Simulation summary

[WC] CdMnTe2 (space group Pmn21) (remark: not the ground state): magnetic moment = 1.25 μB per atom
[SCAN] rhombohedral MnO (space group R-3m), -1% strain applied along the [11-20] axis: magnetic moment = 0.00 μB per atom
[PBE+U] monoclinic MnB2O4 (space group C2/c): magnetic moment = 0.00 μB per atom
[PW91] Heusler Ru2MnGe (remark: not the ground state): magnetic moment = 0.76 μB per atom
[DFT-PBEsol] tetragonal FeCdO2 (space group P4/mmm): magnetic moment = 0.80 μB per atom
[DFT-r2SCAN] SrLaMn4O7 (space group P21): magnetic moment = 0.08 μB per atom
[DFT-r2SCAN] orthorhombic TiNiAgO4 (space group Imma): magnetic moment = 0.14 μB per atom
[PBE+U] monoclinic Cr2Rb2Cs4O7 (space group P21/c): magnetic moment = 0.00 μB per atom
[DFT-r2SCAN] orthorhombic MnBaF4 (space group Cmc21), FM spin arrangement: magnetic moment = 0.83 μB per atom
[DFT-PBE] HfCr2N3 (space group I4/mmm), on the lattice of HfTi2N3: magnetic moment = 0.94 μB per atom
[PBE+U] KCr3Si2O9 (space group Cmcm): magnetic moment = 0.00 μB per atom
[DFT-PBE] monoclinic V2MnO6 (space group C2/m), at 16 gigapascals: magnetic moment = 0.55 μB per atom
[HSEsol] rhombohedral Co3GeSnS2 (space group R-3m), ε_biax = -1.5% in the (0001) plane: magnetic moment = 0.14 μB per atom
[DFT-PBEsol] orthorhombic NiPt2Fe (space group Pmmm): magnetic moment = 1.09 μB per atom
[DFT-r2SCAN] tetragonal MnSrSbF (space group P4/nmm), ε_biax = -0.75% in the (001) plane: magnetic moment = 0.00 μB per atom
[DFT-PBE] tetragonal Ni3Fe2 (space group I4/mmm): magnetic moment = 1.41 μB per atom; vs experimental value: Fe0.4Ni0.6 (alloy, Fm-3m): saturation moment per atom = 1.45 μB
[DFT-PBE] monoclinic VTi3O8 (space group Cm), ε_biax = -1% in the (001) plane: magnetic moment = 0.08 μB per atom
[PBE+U] trigonal V4Ti2O9 (space group P-3c1): magnetic moment = 0.00 μB per atom
[DFT-PBE] NiGa2S2Se2 (space group C2): magnetic moment = 0.28 μB per atom
[PBE+U] NiAl3O6 (space group Pc): magnetic moment = 0.10 μB per atom
[DFT-PBEsol] B20-type MnGe, (001) in-plane biaxial strain of +1.5%, no out-of-plane cell relaxation: magnetic moment = 0.98 μB per atom; vs experimental value: unstrained MnGe (cubic B20 (FeSi type), P213): saturation moment per atom = 1 μB (ceramic, high-field magnetisation)
[DFT-PBE] hexagonal Pd3Co5 (space group P-6m2), -0.5% strain applied along the [0001] axis: magnetic moment = 1.19 μB per atom
[DFT (LDA)] orthorhombic Fe4V (space group Fmmm): magnetic moment = 1.64 μB per atom
[DFT-PBE] Fe3Ge (space group Pm-3m): magnetic moment = 1.57 μB per atom; vs experimental value: saturation moment per atom = 1.65 μB (cubic L1_2 (ε1), 0 K)